Within HSE06 ΔSCF on r2SCAN geometries, a Ga atom (neighbours O at 1.84, 1.98, 1.98 and 2.01 Å; H at 1.60 Å; nearest metal Ga at 2.92 Å; 1.6 Å from the defect) at an O vacancy holding two H (charge 0; as two H on metals; the missing O was bonded to 3 Ga; nearest metals Ga at 1.6 Å, Ga at 1.8 Å, Ga at 2.7 Å, Ga at 2.8 Å and Ga at 3.4 Å) in amorphous Ga2O3 (remark: not checked against measurements; a learned potential made the glass) is found to have a Ga 2p XPS binding energy shift vs. the mean over Ga atoms in the defect-free film of 0.04 eV.
the reaction SiBrI* → SiBr* + I* on Si-terminated NbSi2(10-12) was studied in RPBE//rev-vdW-DF2 (remark: the saddle has no imaginary mode on a rigid slab; the surface itself rearranges), where its transition-state energy relative to the adsorbed reactant equals 0.09 eV.
Within B3LYP-D4/C-PCM with no outer waters, the aqueous [Mn(H2PO4)(H2O)5]⁺ ion (octahedral, sextet, ligand bound by 1 phosphoryl O, protonated at phosphoryl O ×2; ligand, in any protonation state: phosphate) is found to have a highest vibrational wavenumber in the harmonic approximation of 3833 1/cm.
Within r2SCAN+rVV10, one NO molecule in Si32P4O74 model of phosphosilicate glass with one phosphorus atom per eight silicon atoms (bottleneck in one glass cell, saddle-point geometry, ring composition 7 Si + 2 P + 9 O, center-to-nearest-atom distance 1.5 Å in the unperturbed host, shortest contact r(N···O) = 2.16 Å) (remark: the glass is a bond-switching model; the search can miss sites where the gas takes an electron or reacts) is found to have a net Bader charge on the molecule of -0.11 e, an integrated spin density on the molecule divided by the free-molecule value of 0.99, an intramolecular bond length of 1.179 angstrom, a largest shift in position of a host atom of 0.91 angstrom and a distortion energy of the glass matrix of 0.49 eV.
A surface C atom (bonded to 3 H, and to C of the adsorbate; 1.8 Å above the adsorbate-free surface's top heavy atom) beside reacted 3-hexyne (turned into C7H13 (with CH3 from the slab, on Si)) on (101) face of alpha-cristobalite SiO2 with 2.4 O-bound trimethylsilyl groups and 2.4 OH groups per square nanometre (θ = 0.61 nm⁻²) was studied in r2SCAN ΔSCF on r2SCAN+rVV10 geometries (remark: its lab check passed, but had no case like this; one of several forms of this termination; other products may be lower), where its C 1s BE (vs. E_vac of the adsorbate-free surface, one-point calibration to experiment) equals 289.58 eV.
Within rev-vdW-DF2, the reaction Mo(N(CH3)2)2(NH2)* → Mo(HN(CH3)2)(N(CH3)2)(NH)* on Mo/N-terminated β-Mo2N(001) (remark: this method missed its lab check) is found to have a transition-state energy relative to the adsorbed reactant of 1.12 eV.
A Zn atom (bonded to 3 O at 1.86 to 1.97 Å) in amorphous InGaZnO4 of low density (5.24 g/cm³) (defect-free, quenched sample 8) was studied in LAK on r2SCAN geometries (remark: such values missed their lab check; a learned potential made the glass), where its QCC C_Q for Zn-67 equals 53.8 MHz.
Within r2SCAN + T-matrix and Boltzmann transport, F on Si's site in diamond cubic Si (space group Fd-3m) (neutral, 1 unpaired electron, F relaxed off the site, like an interstitial beside a vacancy) (remark: this method missed its lab check; leaves out scattering by the defect's spin or reorientation; rough, as it's largely extrapolated to long waves; rough, as its spin state depends on the k-points; rough, as an atom is too loosely held to be harmonic) is found to have a lattice part of the thermal conductivity at 300 K with 1 × 10²¹ defects per cm³ of 14.9 W/(m·K).
an hcp Ru(0001)–H–Ru(0001) junction with 7 H atoms per nm² (stack given from the bottom upwards, close-packed rows aligned) was studied in PBEsol + Landauer transport (remark: the same calculation in r2SCAN missed its lab check on sharp joins of pure metals; an idealized interface), where its areal resistance equals 0.0732 fΩ m², its mean reflection coefficient for electrons equals 10.9 % and its specific Landauer conductance (per unit area) equals 1.489 ×10¹⁵ S/m².
Within GGA-PBEsol, a 3-atom Ru cluster on θ-TaN(0001), with a full layer of NH in the places of the next N (lowest form found, unreacted with the surface) (remark: the same calculation in r2SCAN+rVV10 missed its lab check; rests on an intact structure that is metastable against reacting with the surface; an idealized termination) is found to have an energy per atom to break the cluster up completely into isolated adatoms on the surface of 0.78 eV, an adatom detachment energy (one atom, final state an isolated adatom) of 1.99 eV, an energy per atom relative to the bulk metal of 3.32 eV and a cohesive energy per atom of the adsorbed cluster, including its bonding to the surface, vs. free atoms (positive = bound) of 4.44 eV.
a short-circuited capacitor of tetragonal P4mm PbTiO3(001) with TiN(001) electrodes (16 cation planes thick, ending in TiO2 below and PbO above, rock-salt TiN strained to fit the film, abrupt single-domain model, polarized away from the top interface) was studied in r2SCAN+rVV10 (remark: not checked against measurements; the electrode is strained by up to 8.1%), where its through-thickness strain in the middle of the film relative to bulk strained to the same in-plane lattice equals -1.2 %.
Within transition-state theory on rev-vdW-DF2//r2SCAN+rVV10, the reaction O-H* + MoCl5 → O-MoCl4* + HCl at a full inhibitor layer of trimethoxy(propyl)silane (bound by Si(nPr)(OMe)3 + H* → SiC5H13O2* + CH4O; 1.8 per nm²), less one molecule per cell, on TiN(111), with a full layer of O in the places of the next N, and H on one O in three (1.62 nm² cell, gas at 10 Pa) (remark: not checked against measurements; each molecule is taken to wait as the bound ion; the adsorbed precursor is ionized, so this holds only at about one per cell; with estimated vibrations) is found to have an Arrhenius activation energy of the reaction from the adsorbed state at 400 °C of 0.74 eV and a log k (base 10, k in s⁻¹) for the surface reaction from the adsorbed state at 400 °C of 7.9.
Within GGA-PBEsol, a 6-atom tin nucleus on the graphene surface (non-reacted adsorption configuration) (remark: the same calculation in r2SCAN+rVV10 missed its lab check) is found to have an energy of the heaped or upright form less the flat-lying form of -1.61 eV.
When V3B4 (Immm) is measured, a = 2.982, b = 3.06, c = 13.225 Å (295 K, diffraction, on the paper's own axes). Within r²SCAN, V3B4 (space group Immm) (c > b > a) is found to have a unit-cell parameter a of 2.967 angstrom, a b-axis length of 3.025 angstrom and a c-axis length of 13.152 angstrom.
gold at the coincidence-lattice interface of copper (111) with the nitrogen-terminated (111) face of TiN (optimal segregation site, A = 0.66 nm² per solute, coincidence lattice of 4:3 surface meshes, azimuthal rotation 30°, TiN strained by -2.4% and -2.4%) was studied in r²SCAN (remark: an idealized interface, with no sites tried inside the TiN), where its nearest Cu neighbour distance from the Au solute equals 2.59 angstrom, its atoms-in-molecules (AIM) charge of the Au solute atom equals -0.58 e and its atomic volume of the Au solute (Voronoi) equals 12.4 Å3.
Within LAK on r2SCAN geometries, a Zn atom (bonded to 4 O at 1.95 to 2.10 Å) in amorphous gallium zinc oxide with an atomic Ga:Zn ratio of 1:5 (defect-free, melt-quenched sample 1) (remark: such values missed their lab check; a learned potential made the glass) is found to have a QCC C_Q for Zn-67 of 18.3 MHz.